Calculated properties

Crystal & Space group & Case & Theory & Remark & Result & measured \\
\hline
orthorhombic CaRhBi intermetallic & Pnma & (100) face, 14.6 Å thick film & BEEF-vdW & - & N(E) within ~0.2 eV of E$_{F}$ 0.580 states/eV per atom & - \\
tetragonal NbPt$_{6}$In intermetallic & P4/mmm & neutral vacant In site, 32 atoms per supercell & r2SCAN & - & N(E) within ~0.4 eV of E$_{F}$ 0.472 states/eV per atom & - \\
LaIrZn & P-6m2 & (11-20) surface, 6.5 Å film & r2SCAN+D3(BJ)-ATM+SOC & - & WF 3.4 eV & - \\
orthorhombic Ti$_{6}$CoCu$_{5}$ intermetallic & Cmm2 & (010) face, 19.4 Å thick film & HSE06 & - & WF 4.3 eV & - \\
orthorhombic Cs$_{4}$Ag$_{2}$PAs & Amm2 & - & HSE06 & - & formation enthalpy -0.4 eV/atom & - \\
monoclinic Ba$_{2}$CaTaO$_{6}$ (barium calcium tantalum oxide) & C2/m & - & HISS & - & N(E) within ~0.2 eV of E$_{F}$ 0.698 states/eV per atom & - \\
orthorhombic CoAsO$_{4}$ & Pnc2 & neutral vacant Co site, 48 atoms per supercell & PBEsol & - & net magnetic moment of the simulation cell (spin only) 3 μB; largest on-site spin moment 0.361 μB & - \\
trigonal TiP$_{2}$O$_{6}$F$_{2}$ & P$\bar{3}$m1 & sheet, 1 monolayer & r2SCAN & - & ionisation energy 8.2 eV & - \\
rhombohedral MoBiF$_{6}$ (molybdenum bismuth fluoride) & R$\bar{3}$ & - & PBEsol & - & net magnetization 0.4 Bohr magnetons per atom & - \\
tetragonal TiTaAl$_{4}$ intermetallic & I$\bar{4}$m2 & substitutional Cd impurity at the Al site (next to 8 Al and 4 Ti), sublattice concentration 1/16 & r2SCAN+SOC & - & N(E) within ~0.4 eV of E$_{F}$ 0.458 states/eV per atom & - \\
SrMgAl3 & I-4m2 & neutral Mg vacancy, 45-atom cell & HSEsol & - & N(E) within ~0.4 eV of E$_{F}$ 0.265 states/eV per atom & - \\
tetragonal Ag$_{3}$Cu intermetallic & P4/nmm & (100) face, 4.3 Å thick film & LDA & - & calculated band-gap energy 0.0 eV & - \\
trigonal In$_{4}$PAsSb$_{2}$ & P3m1 & (11$\bar{2}$0) face, 6.6 Å thick film & MACE-MPA-0 (machine-learned potential) & - & specific surface energy 0.4 J m-2 & - \\
SrCa5Mg4 & P4/mmm & Hf substituting for Ca (site 2 of 3), 1 in 20 & r2SCAN+SOC & doubtful: it includes the strain energy of another functional's geometry & substitutional energy 1.8 eV & - \\
CuGePS & R3m & (11-20) surface, 7.5 Å film & HISS & - & calculated E$_{g}$ (direct) 1.845 eV & - \\
tetragonal ZrCo$_{2}$P$_{2}$ (zirconium cobalt phosphide) & I4/mmm & (100) face, 5.5 Å thick film & r2SCAN & doubtful & WF 4.5 eV & - \\
Pt₃TeSSe₄ & P3m1, trigonal & neutral tellurium antisite on the selenium site (site 4 of 4), cell size N_atoms = 36 & r2SCAN+D3(BJ) & - & N(E) within ~0.4 eV of E$_{F}$ 0.235 states/eV per atom & - \\
orthorhombic Ga$_{5}$AlN$_{6}$ (gallium aluminum nitride) & Pmm2 & neutral vacant N site (site 4 of 4), 48 atoms per supercell & r2SCAN & - & net magnetic moment of the simulation cell (spin only) 0.981 μB; largest on-site spin moment 0.043 μB & - \\
cubic ScRh$_{3}$C (scandium rhodium carbide) & Pm$\bar{3}$m & neutral B interstitial, 35-atom supercell, elemental reference states & HSE06 & doubtful: it includes the strain energy of another functional's geometry & energy of formation 1.7 eV & - \\
CaNi2Ga & P63/mmc & (11-20) surface, 10.2 Å film & vdW-DF2 & doubtful & N(E) within ~0.2 eV of E$_{F}$ 0.760 states/eV per atom & - \\
trigonal IrRhCoCu intermetallic & P3m1 & (11$\bar{2}$0) face, 5.3 Å thick film & optB88-vdW & - & N(E) within ~0.2 eV of E$_{F}$ 1.383 states/eV per atom; electron spin polarization in an energy window around E$_{F}$ -13.54 %; largest on-site spin moment 1.844 μB & - \\
Na2AlScTe4 & P2/m & - & HSE06 & - & reciprocal of the direction-averaged inverse hole effective mass 0.307 m_e & - \\
rock-salt ScS & - & substitutional Nb impurity at the Sc site, sublattice concentration 1/16 & optB88-vdW & doubtful: it includes the strain energy of another functional's geometry & substitutional energy 2.9 eV & - \\
tetragonal MnAl intermetallic & P4/mmm & substitutional Bi impurity at the Mn site, x_Bi = 25% & HSE06 & - & N(E) within ~0.4 eV of E$_{F}$ 0.395 states/eV per atom; electron spin polarization in an energy window around E$_{F}$ -20.18 %; net magnetic moment of the simulation cell (spin only) 12.52 μB; largest on-site spin moment 4.395 μB & - \\
cubic Li$_{3}$BiO$_{4}$ (lithium bismuth oxide) & I$\bar{4}$3m & - & AM05 & - & m$_{e}$* 0.45 m_e & - \\
triclinic MgGaAlSe$_{2}$TeS & P1 & - & PBEsol & - & formation enthalpy -0.8 eV/atom & - \\
tetragonal NiAuSn$_{4}$ intermetallic & P4/mmm & neutral C interstitial, 24 atoms per supercell & r2SCAN & - & N(E) within ~0.4 eV of E$_{F}$ 0.421 states/eV per atom & - \\
orthorhombic Mg$_{2}$Ir$_{3}$Zn$_{3}$ intermetallic & Amm2 & neutral N interstitial, 24 atoms per supercell & r2SCAN & - & N(E) within ~0.4 eV of E$_{F}$ 0.473 states/eV per atom & - \\
rhombohedral Sc$_{3}$CrS$_{6}$ (scandium chromium sulfide) & R$\bar{3}$ & - & LDA & doubtful: the run may have ended in a false, metastable or unconverged electronic or spin state & largest on-site spin moment 0.252 μB & - \\
trigonal TaWSe$_{2}$Te$_{2}$ & P3m1 & neutral antisite Se on the Te sublattice (site 4 of 4), 36-atom supercell, elemental reference states & rVV10 & - & energy of formation -0.7 eV & - \\
δ-GaSe & P6$_{3}$mc & - & HSE06@PBE & - & calculated E$_{g}$ (direct) 1.698 eV & GaSe (P63mc): band gap = 3.5 eV (film, 1 layer, 77 K, scanning tunnelling spectroscopy) \\
Ta4NbIr5 & P4/mmm & Sc substituting for Ta (site 2 of 2), 1 in 16 & PBEsol & - & N(E) within ~0.4 eV of E$_{F}$ 0.770 states/eV per atom & - \\